U3Ni3Sn4 (I-43d): theory against experiment

Volume. Calculations give 21.03 Å³/atom with r2SCAN. Measurements give 20.44 Å³/atom (diffraction).

Band gap. Calculations give 0.00 eV with r2SCAN. In the lab it is 0 eV (a metal, no gap).